[DFT (LDA)] TaIr2WO8 in Cmm2, on the lattice of TaNb2WO8 (remark: doubtful): D(E) averaged from about 0.4 eV below to about 0.4 eV above EF = 0.337 states/eV per atom
[DFT-PBE] Na3CuBr4 (sodium copper bromide) in P-43m (remark: without LO-TO splitting): highest Γ-point phonon frequency = 172 cm^-1
[PET-OMat-S (machine-learned potential)] Hf-Ni-Pb compound HfNiPb in F-43m: volume per atom = 20 A^3/atom
[TPSS] CuFeTa2O7 in C2 (remark: doubtful: it includes the strain energy of another functional's geometry): formation energy from the elements = -2.0 eV per atom
[DFT (LDA)] YBa2TaO6 (yttrium barium tantalum oxide) in P4/mmm, at a pressure of 12 GPa: volume per atom = 14 A^3/atom
[DFT-PBEsol] HfVS2Se2, freestanding sheet: work function Φ = 5.5 eV
[MACE-MPA-0 (machine-learned potential)] GaAlNP in Cm: Voigt–Reuss–Hill shear modulus = 46.78 GPa, isotropic Young's modulus in the Voigt–Reuss–Hill (VRH) scheme = 122.1 GPa, ν_VRH = 0.305, Vickers hardness (empirical model) = 7.064 GPa, polycrystalline P-wave velocity = 6.605 km/s, polycrystalline shear wave velocity = 3.496 km/s
[DFT (LDA)] Hf-Zr-Ni-Sn compound HfZrNi2Sn2 in R3m, [0001] axis strained uniaxially by +2%: computed lowest direct bandgap = 0.857 eV
[DFT-PBEsol] TiTa3NbC5 (titanium tantalum niobium carbide) in R3m: D(E) averaged from about 0.2 eV below to about 0.2 eV above EF = 0.294 states/eV per atom
[GFN1-xTB (tight binding)] MoSSe in P-6m2, [11-20] axis strained uniaxially by -0.5%: volume per atom = 19 A^3/atom
[PBE+U] FeV2O3F6 in C2: largest local magnetic moment (spin contribution) = 4.400 Bohr magnetons
[PBE+D3(BJ)] W4SSe7 in P3m1, +2.4% biaxial strain in the (0001) plane: out-of-plane strain ε⊥ for the (0001) orientation = -0.881 %
[PET-OMat-S (machine-learned potential)] Cr4GaSiC2 in P-6m2: c44 = 123.2 GPa, ν_VRH = 0.256, polycrystalline P-wave velocity = 7.193 km/s, polycrystalline shear wave velocity = 4.121 km/s, ΘD (elastic) = 615.1 K
[DFT-PBE] Ge3Si3N8 in P-6, ε_biax = -2% in the (0001) plane: computed lowest direct bandgap = 3.287 eV
[CHGNet 0.3.0 (machine-learned potential)] Ba2FeNbO6 (barium iron niobium oxide) in P4/mmm: B0 = 130 GPa
[DFT-PBEsol] TiNbGe2 (titanium niobium germanide) in Amm2, ε_biax = +1.5% in the (100) plane, all other strains zero: average nearest-neighbour interatomic distance = 2.724 Å, shortest Ti–neighbor distance in the first coordination shell = 2.715 Å, longest Ti bond length in the first coordination shell = 3.106 Å
[DFT (LDA)] TaVH (tantalum vanadium hydride) in Cm (remark: doubtful: it includes the strain energy of another functional's geometry): formation energy from the elements = -0.2 eV per atom
[BLYP] Ru2FeSn in Fm-3m (remark: doubtful): D(E) averaged from about 0.2 eV below to about 0.2 eV above EF = 0.555 states/eV per atom, DOS spin polarization near EF = 52.74 %
[PET-OMat-S (machine-learned potential)] orthorhombic ZnSb in Pbca: volume per atom = 25 A^3/atom; vs experiment: volume = 24.41 Å³/atom (diffraction)
[DFT-PBE] zinc-blende BP in F-43m: low-frequency dielectric constant = 9; vs experiment: static permittivity = 11
[rev-vdW-DF2] RbZn4As3 (rubidium zinc arsenide) in P4/mmm, [110] axis strained uniaxially by +0.8%: volume per atom = 23 A^3/atom; vs experiment: unstrained RbZn4As3 (P4/mmm): volume = 22.52 Å³/atom (200 K, diffraction)
[TPSS] 4H-Ge in P6_3/mmc: frequency of the lowest Γ-point optical mode (negative values denote imaginary frequencies) = 46.54 cm^-1
[DFT-PBEsol] beta-Cr2N in P-31m, +0.75% biaxial strain in the (0001) plane: volume per atom = 9 A^3/atom; vs experiment: unstrained Cr2N (P-31m): volume = 9.97 Å³/atom (diffraction)
[DFT-PBEsol] Cu-Al compound Cu6Al5 in C2/c, ε_biax = +3% in the (001) plane: volume per atom = 15 A^3/atom